According to HSE06, O5SSrZn [C2/c] (remark: without LO-TO splitting) has a highest optical phonon frequency at Γ of 836 cm⁻¹. According to HSE06, Bi3Cd3S2Sc3Se [Cm] has an average of the 4 shortest interatomic distances from the Bi site of 2.843 Å. At the MACE-MPA-0 (machine-learned potential) level, AgNi2S4V [P-42m] shows a Hill-averaged shear modulus GH of 11.74 GPa, a Young's modulus (Voigt–Reuss–Hill average) of 30.95 GPa, a C11 of 66.83 GPa, a C12 of 16.14 GPa, a C13 of 14.73 GPa and a C33 of 38.94 GPa. According to PBEsol, Li3Na3Po2Te [Imm2] has a mean high-frequency relative permittivity of 5.220 and a static refractive index n(0) averaged over directions of 2.285. According to r²SCAN, Cd2Pb2Se5Zn [R3m] (remark: doubtful) has a directionally averaged hole effective mass (harmonic mean) of 0.440 m_e. According to HSE06, BiCsNa2 [Pmmn] (uniaxial [010] strain of -1%) has a computed lowest direct bandgap of 0.428 eV. At the r²SCAN level, Nb4Ta3 [I4/mmm] (+1.5% biaxial strain in (110), no Poisson relaxation) shows an electronic DOS in a window of about ±0.2 eV centered on the Fermi energy of 1.472 states/eV per atom, a strain energy of 10.09 meV atom⁻¹ and a mean in-plane stress σ∥ (positive = tensile) of 5.672 GPa. At the HSE06 level, BaClNSr [R3m] shows a V/N of 25.3 Å³/atom. At the PET-OMAD-S (machine-learned potential) level, ordered Mg0.5Zn0.5S0.5Se0.5 [P-4m2] (+2% (001) biaxial strain) shows a V/N of 22.8 Å³/atom. At the TPSS level, t-hafnium dioxide (+3.6% [001]/[110] shear strain) shows a strain energy of 1.547 meV atom⁻¹ and a τ_shear of 1.238 GPa. According to PBEsol, ordered In0.5Al1.5NAs [P3m1] (5 GPa) has a V/N of 16.6 Å³/atom. At the PBEsol level, AlGaMgS2SeTe [P1] shows a Hill-averaged shear modulus GH of 19.03 GPa, a Young's modulus (Voigt–Reuss–Hill average) of 48.74 GPa, a maximum phonon frequency at Γ (simulation cell) of 428.0 cm⁻¹, an excess enthalpy over a mechanical mixture of P1 MgGaAlSe3Te and P1 MgGaAlS3Te of 1.532 meV atom⁻¹, a ν_VRH of 0.281 and a polycrystalline P-wave velocity of 4.090 km/s. At the MACE-MPA-0 (machine-learned potential) level, ordered SnSi1.5Ge0.5C2 [I-4m2] shows a V/N of 14.8 Å³/atom. At the r²SCAN level, BiCsF6Rb2 [R3] (+0.5% (0001) biaxial strain) shows a lattice strain perpendicular to the (0001) planes of -0.838 %. According to HSE06, AgAl2BaSi [I4mm] has a V/N of 22.2 Å³/atom. Measurements on Ag2O (cubic, Pn-3m) find a density of 7.22 g/cm³ (298 K). At the r²SCAN level, Ag2O [P42/mnm] shows a density of 8.140 g/cm3, a mean NN distance of 2.184 Å, a lattice parameter a of 5.571 Å, a lattice constant c of 3.046 Å and an average distance d_avg from Ag to the 3 nearest atoms of 2.277 Å. At the PBEsol level, Mg2Zn [I4/mcm] shows an electronic DOS in a window of about ±0.2 eV centered on the Fermi energy of 0.381 states/eV per atom. According to r²SCAN, HfZr2PtS8 [C2/m] has an E_form of -1.40 eV/atom. At the MACE-MPA-0 (machine-learned potential) level, Al2BaBi2O7 [R32] (+1.5% biaxial strain in (0001), no Poisson relaxation) shows a strain energy of 3.607 meV atom⁻¹ and a mean in-plane stress σ∥ (positive = tensile) of 2.019 GPa. At the r²SCAN level, YIn2GaN4 [Pmm2] shows a computed lowest direct bandgap of 1.112 eV. At the r2SCAN+SOC level, Zr2TiC [P-6m2] shows a V/N of 17.2 Å³/atom. Measurements on Cu3PSe4 (Pmn21) find a volume of 20.45 Å³/atom (diffraction). At the HSE06 level, Cu3PSe4 (copper selenophosphate) [I-42m] shows a V/N of 20.8 Å³/atom. At the r2SCAN-L level, CHfNb [Fmmm] shows a V/N of 13.8 Å³/atom. According to r²SCAN, ordered BaSrTiSe2.5S1.5 [P1] (remark: doubtful) has a directionally averaged hole effective mass (harmonic mean) of 1.326 m_e. At the r²SCAN level, Na3SeO4F [P-43m] shows an electron effective mass of 0.58 m_e. At the OFR2 level, CuPd3 [P4/mmm] shows a V/N of 13.9 Å³/atom. According to mBEEF, MgCN2 (magnesium cyanamide) [R-3m] has a computed band-gap energy of 4.53 eV. According to EV93, Ca2GeO10PbZr2 [P1] has an electron effective mass of 0.99 m_e. According to r2SCAN+rVV10, Ni3Zn [Pm-3m] (with the lattice vectors of Ni3Al) has an electronic DOS in a window of about ±0.2 eV centered on the Fermi energy of 0.679 states/eV per atom, a mean carrier speed at the Fermi energy of 3.399 10⁵ m/s, an electron spin polarization in an energy window around EF of -58.51 % and a largest on-site spin moment of 0.503 μ_B. According to HSE06, Ca2NNiPt [P4/mmm] has an electronic DOS in a window of about ±0.4 eV centered on the Fermi energy of 0.292 states/eV per atom. At the PBEsol level, AgAl3IrMo3 [P3m1] (remark: doubtful: the average over energy may be far from the value at the Fermi level itself, and can even change the other way) shows an electronic DOS in a window of about ±0.2 eV centered on the Fermi energy of 0.559 states/eV per atom. At the PBEsol level, CdMg2Pt3Zn2 [Immm] shows an elastic-constant Debye temperature TD of 295.6 K.